DFT results

When LaFeF6 (space group Fm-3m) is calculated with PBEsol+DMFT, the calculated band gap is 6.39 eV.
When SrMn2Sb2 (space group P-3m1) (+2% biaxial strain in the (0001) plane) is calculated with HISS (remark: not the ground state; doubtful: it relaxed to a cell whose proportions differ from the given one's by over 8%), the calculated band gap is 0.47 eV.
We ran HSE06 on Sc3Al (space group I4/mmm) and found that its calculated band gap is 0.00 eV.
When GaAl6BN8 (space group P-4m2) (+1% biaxial strain in the (001) plane) is calculated with M06-HF, the calculated band gap is 9.84 eV.
We ran r²SCAN on bcc Mo (+0.5% uniaxial strain along [110]) and found that its calculated band gap is 0.00 eV. Experiment gives unstrained Mo (Im-3m) a band gap of 0 eV (a metal, no gap).
When Ca2NiN2 (space group I4/mmm) is calculated with LDA, the calculated band gap is 0.00 eV.
When Ag3CuCl4 (space group I-42m) is calculated with SOGGA11-X, the calculated band gap is 4.19 eV.
When rhombohedral WS2 (+1.5% shear strain between [1-100] and [11-20]) is calculated with HSE06+D3(BJ), the calculated band gap is 1.57 eV. In the lab, unstrained WS2 (3R, R3m) shows an optical gap of 2.07 eV.
We ran HSE06 on In2Al3PAs4 (space group I-4m2) (at 6 GPa) and found that its calculated band gap is 1.93 eV.
We ran vdW-DF-cx on Au5Cu (space group Pmmm) and found that its calculated band gap is 0.00 eV.
We ran WC on MgCd3STe3 (space group Amm2) and found that its calculated band gap is 0.48 eV.
When Sr2As2O2S3 (space group C2/m) is calculated with HSE06, the calculated band gap is 1.84 eV.
When NaLiSrBr4 (space group Cm) (at 2 GPa) is calculated with HSE06, the calculated band gap is 5.56 eV.
When InGa2Al2N5 (space group Imm2) is calculated with PBEsol0, the calculated band gap is 3.81 eV.
When BaMg2Sb2 (space group C2/c) is calculated with HSE06, the calculated band gap is 1.64 eV.
We ran WC on RbPCl3F (space group P1) and found that its calculated band gap is 3.53 eV.
We ran HSE03 on MgYAlSn2 (space group P3m1) (on the lattice of MgYAlGe2) and found that its calculated band gap is 0.00 eV.
When NbPdAl (space group P63/mmc) (on the lattice of NbPdGa) is calculated with PBEsol, the calculated band gap is 0.00 eV.
When NbPdGe (space group P-6m2) (on the lattice of HfPdGe) is calculated with HSE06, the calculated band gap is 0.00 eV.
When Zn3HgS4 (space group P-43m) is calculated with ωB97X, the calculated band gap is 6.87 eV.
When GaAl2BN4 (space group I-4) (at 6 GPa) is calculated with HSE06, the calculated band gap is 4.38 eV.
We ran HSE06 on BaSrMg2SeS3 (space group Pmm2) and found that its calculated band gap is 3.02 eV.
When MgZnSSe (space group P-4m2) is calculated with r2SCAN0, the calculated band gap is 4.25 eV.
When Mg5Se2STe2 (space group Cm) is calculated with HSE06, the calculated band gap is 2.64 eV.